With r2SCAN, we obtain for Ga3As2Sb (space group I-4m2) a formation energy of -0.3 eV per atom.

Calculations on MgNi4S6 (space group R-3) with MACE-MPA-0 (machine-learned potential) (remark: without LO-TO splitting) yield a highest zone-center phonon of 348 cm⁻¹.

Calculations on Bi2ScAlO6 (space group P4/mmm) with PBEsol (remark: doubtful) yield a hole mass (harmonic mean over directions) of 1.324 m_e.

With PET-OMAD-S+D3(BJ) (machine-learned potential), we obtain for HfPtSe4 (space group P2/m) ((100) plane strained biaxially by +1%) a volume of 21 Å³ per atom.

With MACE-MPA-0 (machine-learned potential), we obtain for Mg3ZnO4 (space group Cmmm) (+0.5% strain applied along the [100] axis) an energy relative to the unstrained cell of 0.183 meV/atom and a uniaxial stress, positive in tension of 1.203 GPa.

As measured, unstrained Sb2SeTe2 (R-3m) has a volume of 30.32 Å³/atom (302 K, diffraction). With PBE+D3(BJ), we obtain for tetradymite-type Sb2SeTe2 ((0001) plane strained biaxially by +1.5%) a volume of 30 Å³ per atom.

Calculations on Y4GaSb (space group R-3m) with LDA yield a volume of 28 Å³ per atom.

Measurements on Zr3Ni3Sb4 (I-43d) at ambient pressure find a = 9.062 Å (295 K, diffraction). Calculations on Zr3Ni3Sb4 (space group I-43d) (at p = 7.5 GPa) with r2SCAN yield a lattice constant a of 8.937 Å, a density of 8.717 g/cm³, a mean distance to the nearest neighbour of 2.568 Å, a shortest distance from Zr to its first shell of neighbours of 2.736 Å, a longest distance from Zr to its first shell of neighbours of 3.100 Å and a change in volume of -5.056 %.

Calculations on HfMo2CN2 (space group P3m1) with PBEsol yield a density of states within about 0.2 eV of the Fermi level of 0.495 states/eV per atom.

Calculations on CdAc4HgGe2 (space group R-3m) with r2SCAN yield a formation energy of -0.5 eV per atom.

Calculations on La2BiAlO6 (space group C2/m) with PBEsol (remark: doubtful: it includes the strain energy of another functional's geometry) yield a formation energy of -2.8 eV per atom.

With MACE-MPA-0 (machine-learned potential), we obtain for B2 TiAl (space group Pm-3m) a volume of 16 Å³ per atom.

Calculations on TaNbCN (space group P3m1) ((0001) plane strained biaxially by -2.4%) with PW91 yield a density of states within about 0.2 eV of the Fermi level of 0.549 states/eV per atom.

Calculations on Ga5PAs4 (space group R3m) ((0001) plane strained biaxially by +0.5%) with PBEsol yield a hole mass (harmonic mean over directions) of 0.092 m_e, an energy relative to the unstrained cell of 0.471 meV/atom and a mean in-plane stress, positive in tension of 0.821 GPa.

Calculations on CaInAs (space group P-62m) with PBE yield a volume of 26 Å³ per atom.

With PBE, we obtain for ZnWF6 (space group R-3) a volume of 14 Å³ per atom.

With PBE, we obtain for Ti2CuAl (space group Pmmm) a longitudinal speed of sound in a polycrystal of 6.105 km/s, a transverse speed of sound in a polycrystal of 3.244 km/s and an elastic Debye temperature of 435.0 K.

Calculations on Pb2FeV2O8 (space group P2_1/m) with PBE+U yield a largest spin moment on one atom of 3.720 μB.

Calculations on ZrTi2N3 (space group I4/mmm) ((001) plane strained biaxially by +2%) with PBEsol yield a volume of 11 Å³ per atom.

Calculations on VPtNi (space group Imm2) with PBEsol yield a volume of 13 Å³ per atom.

With PBE+D3(BJ), we obtain for TiSSe (space group P3m1) a density of 4.560 g/cm³, a mean distance to the nearest neighbour of 2.451 Å, a lattice constant a of 3.418 Å, a lattice constant c of 5.720 Å and a mean distance from the Ti site to its 6 nearest neighbours of 2.477 Å.

Calculations on rutile (TiO2) (applied [110]–[001] shear of +3.6%) with vdW-DF yield a lowest optical phonon at the zone centre (negative if imaginary) of -155.9 cm⁻¹.

With rigid-ion Morse (force field), we obtain for TiSnSi2O8 (space group P-4m2) a bulk modulus of 103 GPa.

Calculations on Pb2AlTaO6 (space group Fm-3m) with MACE-MPA-0 (machine-learned potential) yield a lowest optical phonon at the zone centre (negative if imaginary) of 20.44 cm⁻¹.